Ba3GeS5 in Pnma by r2SCANh -> average volume per atom 27.9 Å3/atom; vs experiment: volume 27.49 Å³/atom (296 K, diffraction)
Ba<sub>4</sub>Ga<sub>5</sub>LiSe<sub>12</sub> in P-42<sub>1</sub>c, No. 114, cell and ions relaxed in r2SCAN+rVV10 by G0W0 from r2SCAN -> theoretical direct band gap 3.46 eV
mullite-type BiMn<sub>2</sub>O<sub>5</sub> by LDA -> electronic dielectric constant 14.1
potassium iodide in Fm-3m, No. 225 by rev-vdW-DF2 -> effective isotropic shear modulus μ 6.78 GPa, isotropic modulus of elasticity E 17.3 GPa, isotropic Poisson's ratio 0.277, elastic stiffness constant C<sub>11</sub> 33.3 GPa, elastic stiffness constant C<sub>12</sub> 2.7 GPa, elastic stiffness constant C<sub>13</sub> 2.7 GPa; vs experiment: shear modulus 6.21 GPa, Young's modulus 15 GPa (polycrystal, 298 K), Poisson's ratio 0.265 (298.15 K), C11 26.7 GPa (adiabatic), C12 4.1 GPa (NaCl structure, 298 K, adiabatic)
rhombohedral samarium metal by MS2 (remark: 4f moments left out) -> spin magnetic moment of Sm 0.00 Bohr magnetons; vs experiment: ordered moment 0.1 μB (rhombohedral, for Sm)
c-diindium trioxide by PBE0 -> effective isotropic shear modulus μ 66.9 GPa, isotropic modulus of elasticity E 178 GPa, isotropic Poisson's ratio 0.328, elastic stiffness constant C<sub>11</sub> 262 GPa, elastic stiffness constant C<sub>12</sub> 128 GPa, elastic stiffness constant C<sub>13</sub> 128 GPa; vs experiment: In2O3 (phase not stated): Young's modulus 160.03 GPa (film, 298 K, crystallised by plasma bombardment at -800 V bias, on glass, 30 nm indentation depth, nanoindentation)
rock salt cobaltous oxide by HSEsol -> static k value 12.9; vs experiment: static permittivity 12.9 (298 K, at 100 Hz to 10 GHz)
perovskite sodium trifluoromanganate by PBE+D3 (remark: in its own antiferromagnetic order) -> magnetic moment per atom 0.00 μB per atom
Ti2GeC MAX phase in P63/mmc by OFR2 -> bulk elastic modulus 168 GPa; vs experiment: bulk modulus 211 GPa (MAX phase)
K2CuIn3Se6 in C2/c by HSEsol -> theoretical band gap 1.83 eV
orthorhombic samarium orthochromite by vdW-DF2 -> average volume per atom 12.2 Å3/atom; vs experiment: SmCrO3 (Pm-3m): volume 11.50 Å³/atom (diffraction)
α-AgGaO2 in R-3m by optB88-vdW -> ΔH<sub>f</sub> -1.40 eV/atom
Ca2Fe2O5 in Pnma by RPBE -> effective isotropic shear modulus μ 47.7 GPa, isotropic modulus of elasticity E 125 GPa, isotropic Poisson's ratio 0.309, elastic stiffness constant C<sub>11</sub> 174 GPa, elastic stiffness constant C<sub>12</sub> 79.0 GPa, elastic stiffness constant C<sub>13</sub> 73.5 GPa
AlCNb<sub>2</sub> MAX phase by revTPSS -> effective isotropic shear modulus μ 122 GPa, isotropic modulus of elasticity E 301 GPa, isotropic Poisson's ratio 0.230, elastic stiffness constant C<sub>11</sub> 331 GPa, elastic stiffness constant C<sub>12</sub> 100 GPa, elastic stiffness constant C<sub>13</sub> 125 GPa; vs experiment: shear modulus 117 GPa, Young's modulus 286 GPa (polycrystal, ultrasonic speeds of sound), Poisson's ratio 0.21
EuK<sub>2</sub>Se<sub>5</sub>Si in P2<sub>1</sub>/c, No. 14 by revPBE -> spin magnetic moment of Eu 6.83 Bohr magnetons
Ba<sub>2</sub>InSbSe<sub>5</sub> in Cmc2<sub>1</sub>, No. 36 by r2SCAN0 -> unit-cell edge length a 4.295 Å, unit-cell edge length b 19.170 Å, c-axis length 13.259 Å; vs experiment: a = 4.305, b = 18.968, c = 13.034 Å (153 K, diffraction, on the paper's own axes)